DFT results

orthorhombic ZrNbSi2 (#47) (P = 10 GPa) was studied in PET-OMAD-S (machine-learned potential), where its volume equals 15.4 Å³/atom.
Ca3VSe4 (Pm-3m) was studied in r2SCAN, where its volume equals 24.4 Å³/atom.
orthorhombic La2LuAl3O9 (#65) was studied in SevenNet-0 (machine-learned potential), where its volume equals 10.7 Å³/atom.
cubic SrTiO3 (-3% uniaxial deformation along [111]) was studied in LDA, where its volume equals 11.3 Å³/atom. Experimentally, unstrained SrTiO3 (Pm-3m) has a volume of 11.91 Å³/atom (diffraction).